Simulation summary

r²SCAN+rVV10 run on monoclinic AsS5YZr (P2_1) finished: volume per atom = 20.3 A^3/atom
DFT-r2SCAN run on tetragonal Ag3Co3Y (P4/nmm) finished: volume per atom = 16.3 A^3/atom
r²SCAN+rVV10 run on monoclinic Ag2CuO4P (Cc) finished: volume per atom = 12.8 A^3/atom
DFT-r2SCAN run on hexagonal BeNaSb (P6_3/mmc) finished: volume per atom = 23.1 A^3/atom [expt.: volume 23.10 Å³/atom (diffraction)]
DFT-r2SCAN run on Y2Zn2O5 (Pnma) finished: volume per atom = 13.2 A^3/atom
r²SCAN+U run on orthorhombic Fe4O5 (Cmcm) finished: volume per atom = 10.0 A^3/atom [expt.: volume 9.94 Å³/atom (diffraction)]
DFT-r2SCAN run on tetragonal Si2Tc (I4/mmm) finished: volume per atom = 12.9 A^3/atom
DFT-PBEsol run on Y2MgCrC2N2 (P63/mmc) finished: volume per atom = 12.2 A^3/atom
r²SCAN+rVV10 run on PtMoO5 (P21/c) finished: volume per atom = 11.0 A^3/atom
r²SCAN+rVV10 run on tetragonal B2P4Si (I-4) finished: volume per atom = 15.2 A^3/atom
DFT-r2SCAN run on orthorhombic InSi2SrTi (Cmc2_1) finished: volume per atom = 23.3 A^3/atom
r²SCAN+U run on triclinic F7FeNi2 (P-1) finished: volume per atom = 11.4 A^3/atom
DFT-r2SCAN run on tetragonal C2Mn6Ta5Ti (I4_1md) finished: volume per atom = 13.9 A^3/atom
DFT-r2SCAN run on orthorhombic CCoZr3 (Cmcm) finished: volume per atom = 16.7 A^3/atom
r²SCAN+rVV10 run on triclinic Cl2Cu2Hg2Se4Sn (P1), non-spin-polarized finished: volume per atom = 24.3 A^3/atom
DFT-r2SCAN run on monoclinic CrHf31N16 (Pm) finished: volume per atom = 15.2 A^3/atom